We ran evGW0@r2SCAN on MgPbSSe in P-4m2 (same cell size and shape as CdMgSSe) and found that its calculated smallest direct gap is 0.884 eV. When ZnMgSSe in R3m (at a pressure of 1 GPa) is calculated with HSE06, the calculated smallest direct gap is 2.797 eV. When CH2ClF in P21 (at 1 GPa) is calculated with rVV10, the calculated smallest direct gap is 5.852 eV. When Ag3NaSiSe4 in P-43m (same cell size and shape as NaAg3TiSe4) is calculated with HSE06, the calculated smallest direct gap is 1.353 eV. When ilmenite-type SnZnO3 in R-3 is calculated with DD-r2SCANH, the calculated smallest direct gap is 4.448 eV. Experimentally, it has a band gap of 3.7 eV (powder, optical absorption). We ran LAK on Ba6HfO8 in Fm-3m and found that its calculated smallest direct gap is 2.509 eV. When SnPbGe3Si3 in Pm (+0.8% biaxial strain in the (001) plane) is calculated with PBEsol0, the calculated smallest direct gap is 0.932 eV, the energy relative to the unstrained cell is 1.967 meV/atom and the mean in-plane stress, positive in tension is 1.582 GPa. When ZnAg2GeTe4 in I-4 is calculated with HSE06, the calculated smallest direct gap is 0.920 eV. We ran HSE06 on CdHgSe2 in Cm (at a pressure of 4 GPa) and found that its calculated smallest direct gap is 0.777 eV. When As2O3 in Fdd2 is calculated with MVS, the calculated smallest direct gap is 4.529 eV. In the lab, As2O3 (monoclinic, P21/c) shows a band gap of 4.0 eV. When InSbTe3 in R3m (under +1.5% shear between [1-100] and [0001]) is calculated with HSE06+D3(BJ), the calculated smallest direct gap is 0.880 eV. When SbTeS in C2/m is calculated with TPSSh, the calculated smallest direct gap is 1.133 eV.